| Compound | Space group | System | Method | Remark | Calculated lowest direct band-gap energy E_dir [eV] | expt. |
|---|---|---|---|---|---|---|
| rock-salt SrO | No. 225 | +2% uniaxial deformation along [001] | HSE06@PBE | - | 5.043 | SrO (Fm-3m): smallest direct gap = 5.79 eV (at X, at an unstated temperature, by optical measurements, on a single crystal) |
| monoclinic ordered Cd₀.₈Hg₀.₂S | No. 8 | - | vdW-DF-C09 | - | 0.823 | - |
| Lu2CdS4 | Fd-3m | - | HSE06@PBE | - | 2.129 | band gap = 2.5 eV (powder, 300 K, optical) |
| monoclinic ordered SnS₁.₂₅Se₀.₇₅ | No. 6 | - | HSE06+D3(BJ)-ATM | - | 1.608 | SnS1.25Se0.75 (alloy, P-3m1): optical gap = 1.71 eV (300 K, piezoreflectance) |
| monoclinic Ge₄SSe₂Te | No. 12 | - | RPBE | doubtful: the gap is so narrow that the bands may be crossed or inverted | 0.028 | - |
| WSeTe | - | two-dimensional crystal | HSE | - | 1.750 | - |
| orthorhombic CaAl₂HfO₆ | No. 44 | - | HSE06@PBE | - | 6.104 | - |
| monoclinic Cs₄PbSnSe₆ | No. 8 | - | GGA-PBE | - | 1.087 | - |
| PbSnO2 | P4mm | -1% uniaxial strain along [001] | PBE+D3(BJ) | - | 1.693 | - |
| α-Si₃N₄ | - | biaxially strained by +3% in the (0001) plane | HSE06@PBE | - | 5.506 | unstrained Si3N4 (P31c): optical gap = 5.6 eV (powder, diffuse reflectance edge) |
| monoclinic In₂GaAlO₆ | No. 8 | biaxially strained by -2% in the (001) plane | LAK | - | 2.429 | - |
| B3 MgS | - | - | r2SCAN+rVV10 | - | 4.124 | - |
| Mg3SbH3 | Pm-3m | - | HSE06@PBE | - | 2.358 | - |
| SnSi5C6 | Cm | - | LAK | - | 3.314 | - |
| theta-Al₂O₃ | No. 12 | - | GGA-PBEsol | - | 4.827 | Al2O3 (R-3c): band gap = 8.8 eV |
| half-Heusler LuNiSb | - | biaxially strained by +1.2% in the (111) plane | GGA-PBE | doubtful: the gap is so narrow that the bands may be crossed or inverted | 1.141 | - |